DFT results

When a slab model of the (100) surface of WCo3 (about 8 Å thick ({0001} on the underlying hexagonal axes)) is calculated with PBEsol, the lattice constant a is 4.400 Å, the lattice constant b is 5.054 Å, the mean distance to the nearest neighbour is 2.436 Å and the height between the outermost atoms is 6.052 Å.
We ran r2SCAN on substitutional Al on the Ge site (AlGe) (site 4 of 8) in SnGe8Si [R3m, No. 160] (1 in 24) and found that its lattice constant a is 4.054 Å, its lattice constant c is 49.99 Å, its mean distance from the doped site to its 4 nearest neighbours is 2.466 Å and its change in volume per atom is 0.089 %.
We ran PBEsol on substitutional Pb on the Al site (PbAl) in Fe4CoAl2 [R-3m, No. 166] (1 in 8) and found that its lattice constant a is 4.009 Å, its lattice constant c is 17.53 Å, its mean distance from the doped site to its 14 nearest neighbours is 2.716 Å and its change in volume per atom is 3.767 %.
When Pt substituting for Fe (15-fold site) in Fe5Si3 [P63/mcm] (1 in 20) is calculated with r2SCAN, the lattice constant a is 6.733 Å, the lattice constant c is 4.674 Å, the mean distance from the doped site to its 15 nearest neighbours is 2.739 Å and the change in volume per atom is 1.046 %.
We ran r2SCAN on substitutional Te on the Si site (TeSi) (6-fold site) in benitoite-type BaSi4O9 (1 in 8) and found that its lattice constant a is 6.681 Å, its lattice constant c is 9.777 Å, its mean distance from the doped site to its 6 nearest neighbours is 2.150 Å and its change in volume per atom is 9.786 %.
We ran PBEsol on substitutional Ge on the Cu site (GeCu) in CuAl2O4 [Fddd, No. 70] (1 in 4) and found that its lattice constant a is 8.080 Å, its lattice constant b is 8.080 Å, its lattice constant c is 8.152 Å, its mean distance from the doped site to its 4 nearest neighbours is 1.805 Å and its change in volume per atom is 0.917 %.
We ran r2SCAN on Na substituting for Zr in rock-salt ZrC [Fm-3m] (1 in 16) and found that its lattice constant a is 4.721 Å, its mean distance from the doped site to its 6 nearest neighbours is 2.474 Å and its change in volume per atom is 0.614 %.
When substitutional Pt on the Ir site (PtIr) in La2Ir2Ni [C2/m, No. 12] (1 in 12) is calculated with r2SCAN, the lattice constant a is 7.112 Å, the lattice constant b is 8.665 Å, the lattice constant c is 4.286 Å, the mean distance from the doped site to its 10 nearest neighbours is 2.936 Å and the change in volume per atom is 0.314 %.
When substitutional Sb on the P site (SbP) (site 1 of 4) in Ga5AlP4As2 [Pm, No. 6] (1 in 8) is calculated with r2SCAN, the lattice constant a is 6.841 Å, the lattice constant b is 3.949 Å, the lattice constant c is 9.661 Å, the mean distance from the doped site to its 4 nearest neighbours is 2.557 Å and the change in volume per atom is 3.114 %.
We ran r2SCAN on substitutional Al on the Si site (AlSi) (site 3 of 3) in NbSi7C8 [P-4m2, No. 115] (1 in 14) and found that its lattice constant a is 6.277 Å, its lattice constant c is 4.444 Å, its mean distance from the doped site to its 4 nearest neighbours is 1.986 Å and its change in volume per atom is 0.902 %.
When ZrNb2Al [P4/mmm] is calculated with r2SCAN, the lattice constant a is 4.019 Å and the lattice constant c is 4.611 Å.
When substitutional La on the Sc site (LaSc) (site 1 of 3) in Sc3MnS6 [R3, No. 146] (1 in 9) is calculated with r2SCAN, the lattice constant a is 6.450 Å, the lattice constant c is 17.31 Å, the mean distance from the doped site to its 6 nearest neighbours is 2.891 Å and the change in volume per atom is 2.099 %.
We ran r2SCAN on La6In2NF [Fm-3m, No. 225] and found that its lattice constant a is 10.27 Å.
We ran r2SCAN on Ca6Ge2O [P2_1/c, No. 14] and found that its lattice constant a is 6.783 Å, its lattice constant b is 6.907 Å and its lattice constant c is 11.77 Å.
When Co2Sn3 [P63/mmc] is calculated with r2SCAN, the lattice constant a is 4.089 Å, the lattice constant c is 12.64 Å, the density is 8.598 g/cm³, the mean distance to the nearest neighbour is 2.549 Å and the shortest distance between two atoms is 2.463 Å.
When Ag2TeS3 [Cc, No. 9] is calculated with HSE06, the lattice constant a is 6.856 Å, the lattice constant b is 11.66 Å, the lattice constant c is 8.013 Å, the density is 4.991 g/cm³, the mean distance to the nearest neighbour is 2.423 Å and the β of the conventional cell is 114.0 °. When it is measured, a = 6.783, b = 11.567, c = 7.693 Å (single crystal, 300 K, single-crystal X-ray diffraction, on the paper's own axes).
When substitutional Pb on the Ge site (PbGe) in BaSrGeSe4 [P2_1/m, No. 11] (1 in 4) is calculated with r2SCAN, the lattice constant a is 7.183 Å, the lattice constant b is 7.150 Å, the lattice constant c is 8.858 Å, the mean distance from the doped site to its 4 nearest neighbours is 2.590 Å and the change in volume per atom is 2.184 %.
When Ni substituting for Si in Lu2Si2O7 [C2/m] (1 in 6) is calculated with HSE06, the lattice constant a is 6.799 Å, the lattice constant b is 8.899 Å, the lattice constant c is 4.771 Å, the mean distance from the doped site to its 4 nearest neighbours is 1.761 Å and the change in volume per atom is 1.641 %.
We ran r2SCAN on HgZn4S5 [I-4] and found that its lattice constant a is 8.670 Å and its lattice constant c is 5.501 Å.
We ran r2SCAN on substitutional Pb on the Sn site (PbSn) in Sc2Pt3Sn [P-3m1, No. 164] (1 in 6) and found that its lattice constant a is 4.636 Å, its lattice constant c is 11.57 Å, its mean distance from the doped site to its 14 nearest neighbours is 3.137 Å and its change in volume per atom is 0.777 %.
When F substituting for O in Sr2TiOsO6 [Fm-3m] (1 in 18) is calculated with r2SCAN, the lattice constant a is 7.864 Å, the mean distance from the doped site to its 2 nearest neighbours is 2.124 Å and the change in volume per atom is 0.814 %.
We ran r2SCAN on Sb substituting for Sn in Pt9ZnSn2 [P4/mmm] (1 in 8) and found that its lattice constant a is 3.983 Å, its lattice constant c is 11.95 Å, its mean distance from the doped site to its 12 nearest neighbours is 2.849 Å and its change in volume per atom is 0.146 %.
We ran r2SCAN on HfW4O12 [I4/mmm, No. 139] and found that its lattice constant a is 7.606 Å and its lattice constant c is 7.282 Å.
When substitutional Ta on the Ti site (TaTi) in Ti2CoPd [P4/mmm, No. 123] (1 in 16) is calculated with r2SCAN (remark: doubtful), the lattice constant a is 2.882 Å, the lattice constant c is 6.951 Å, the mean distance from the doped site to its 12 nearest neighbours is 2.771 Å and the change in volume per atom is -0.036 %.
We ran r2SCAN on substitutional Ga on the Al site (GaAl) (7-fold site) in SrZn2Al5 [Immm, No. 71] (1 in 20) and found that its lattice constant a is 4.206 Å, its lattice constant b is 7.265 Å, its lattice constant c is 10.02 Å, its mean distance from the doped site to its 7 nearest neighbours is 2.743 Å and its change in volume per atom is -0.007 %.
We ran r2SCAN on Bi substituting for Te (site 2 of 4) in BaCu6SeTe6 [P2] (8.33% Bi) and found that its lattice constant a is 6.975 Å, its lattice constant b is 6.985 Å, its lattice constant c is 7.011 Å, its mean distance from the doped site to its 3 nearest neighbours is 2.716 Å and its change in volume per atom is 0.174 %.
We ran PBEsol on substitutional S on the N site (SN) (5-fold site) in BaCaCoN2 [C2/m, No. 12] (25% S) and found that its lattice constant a is 12.57 Å, its lattice constant b is 5.006 Å, its lattice constant c is 8.985 Å, its mean distance from the doped site to its 2 nearest neighbours is 2.135 Å and its change in volume per atom is 11.34 %.
We ran r2SCAN on Se substituting for Br (5-fold site) in Li2MnBr4 [Cmmm] (1 in 16) and found that its lattice constant a is 7.792 Å, its lattice constant b is 10.97 Å, its lattice constant c is 3.870 Å, its mean distance from the doped site to its 5 nearest neighbours is 2.593 Å and its change in volume per atom is -0.772 %.
When Cs2SrMnBr6 [P-3m1, No. 164] is calculated with r2SCAN, the lattice constant a is 7.831 Å and the lattice constant c is 7.256 Å.
When SbSe2 [C2/m] is calculated with r2SCAN+D3(BJ), the lattice constant a is 11.30 Å, the lattice constant b is 4.024 Å and the lattice constant c is 7.940 Å.
When F substituting for O (site 2 of 2) in In2CrAlO6 [R3] (8.33% F) is calculated with PBEsol, the lattice constant a is 5.259 Å, the lattice constant c is 13.53 Å, the mean distance from the doped site to its 4 nearest neighbours is 2.232 Å and the change in volume per atom is 2.316 %.
When substitutional Te on the Se site (TeSe) (site 2 of 5) in Cd2Hg8S5Se5 [P1, No. 1] (1 in 10) is calculated with r2SCAN, the lattice constant a is 4.302 Å, the lattice constant b is 8.608 Å, the lattice constant c is 15.38 Å, the mean distance from the doped site to its 4 nearest neighbours is 2.793 Å and the change in volume per atom is 0.981 %.